DFT results

Lu₂Sc₂S₄BrCl₃ in #42 | r2SCAN+D3(BJ) | E_form: -2.41 eV/atom
α-PbF2 in Pnma | PET-OMAD-S (machine-learned potential) (remark: without LO-TO splitting) | highest Γ-point phonon frequency: 336 cm-1 [observed: PbF2 (Fm-3m): highest zone-centre phonon 257 cm⁻¹ (300 K, Raman scattering)]
La₂Cu₂GeGa in #187 | SG4 | density of states within about 0.2 eV of the Fermi energy: 0.842 states/eV per atom
Cu₂CdSiS₄ in #31, +1.5% [010] uniaxial strain, lateral dimensions fixed | DFT (r2SCAN) | E(ε) − E(0): 1.517 meV/atom | longitudinal stress in uniaxial tension (+) or compression (−): 1.678 GPa
CsRbTeF6 in P3, -1% biaxial strain in the (0001) plane | DD-RSH-CAM | calculated min. direct gap: 8.981 eV
CaZrCo2 in P4/mmm | PBEsol+SOC | density of states within about 0.2 eV of the Fermi energy: 0.674 states/eV per atom | max. atomic spin moment ms: 0.474 μB | maximum absolute m_orb over all atomic sites: 0.026 μB
NaTl₃Br₄ in #65, +3% [010] uniaxial strain, lateral dimensions fixed | DFT (PBEsol) | calculated energy gap: 1.88 eV
Tl₂CdF₄ in #139 | DFT (PBEsol) | E_form: -1.86 eV/atom
Mg4Sc4ZnCu in Cmmm | DFT (LDA) | density of states within about 0.4 eV of the Fermi energy: 0.978 states/eV per atom
NiAuSn in #139 | DFT (LDA) | atomic volume: 16.6 Å³/atom
Zr₂CrN in #164 | rMGGAC | total magnetic moment per atom: 0.00 μB/atom
BaSrZnSb₂ in #36 | DFT (PBEsol) (remark: without LO-TO splitting) | highest Γ-point phonon frequency: 159 cm-1
1T-VTe2 in P-3m1, -4.5% biaxial strain in the (0001) plane | r2SCAN+rVV10 | calculated energy gap: 0.00 eV
TaCoSn in #216, fixed VCoSn cell | TASK | total magnetic moment per atom: 0.00 μB/atom
CsKTl₂Pb₂ in #99 | DFT (PBEsol) | ρ: 7.192 g/cc | average nearest-neighbor distance ⟨dNN⟩: 3.351 Å | unit-cell parameter a: 5.098 Å | lattice parameter c: 8.842 Å | mean distance d_avg of the 4 nearest atoms from the Tl site: 3.153 Å
MgSc2O in R3m | SevenNet-l3i5 (machine-learned potential) | bulk modulus: 111 GPa
Fe2RuAl3 in P4/mmm | DFT (r2SCAN) (remark: doubtful: it relaxed to a cell whose proportions differ from the given one's by over 8%) | total magnetic moment per atom: 0.66 μB/atom
Mo₃In in #223 | WC | E_form: 0.17 eV/atom
Ag₃Tl₂BiO₆ in #12, -0.8% isotropic strain within the (100) plane | hybrid DFT (HSE06) | atomic volume: 16.8 Å³/atom
Ta₅Co in #10 | MACE-MPA-0 (machine-learned potential) | maximum phonon frequency at Γ (simulation cell): 154.6 cm-1
ZnPbP₂ in #122 | DFT (LDA) | lowest optical-branch frequency at the BZ center (negative for an imaginary mode): 64.77 cm-1
VB in #62 | DFT (PBEsol) | density of states within about 0.2 eV of the Fermi energy: 0.276 states/eV per atom | energy relative to the Cmcm phase: 9.57 meV/atom
AgCu₂PS₄ in #31, +2.4% [010] uniaxial strain, lateral dimensions fixed | evGW@r2SCAN | calculated energy gap: 2.17 eV
Na₂CdSnS₄ in #82, shear strain of +3.38% between the [110] and [001] directions | OFR2 (remark: doubtful: the cell may not be fully relaxed) | calculated min. direct gap: 2.058 eV
ScGaAl2N4 in P3m1, -1.5% uniaxial strain along [0001] | DFT (PBEsol) | atomic volume: 11.5 Å³/atom
Mg5S4Se in I4/mmm | DFT (r2SCAN) (remark: without LO-TO splitting) | highest Γ-point phonon frequency: 360 cm-1
CoNi3Ag2 in P2/m | DFT (r2SCAN) | total magnetic moment per atom: 0.63 μB/atom
Sc₂InN₃ in #164, -0.5% axial strain in the [0001] direction | rSCAN | atomic volume: 11.8 Å³/atom
ZnMoN₂ in #194, +0.5% isotropic strain within the (0001) plane | hybrid DFT (HSE06) | calculated min. direct gap: 2.361 eV
LaAuSb in #186 | DFT (PBEsol) (remark: doubtful: two programs disagree under PBEsol) | in-plane ρ0 × λ (⊥ c): 81.27 10⁻¹⁶ Ω m²
Cs2H2FCl3 in Fmm2, +1.2% uniaxial strain along [100] | AM05 | E(ε) − E(0): 0.131 meV/atom | longitudinal stress in uniaxial tension (+) or compression (−): 0.172 GPa
InGaS₃ in #36, +1.5% biaxial (010) strain at constant perpendicular cell length | rVV10 | E(ε) − E(0): 4.218 meV/atom | average in-plane stress (tensile positive): 1.888 GPa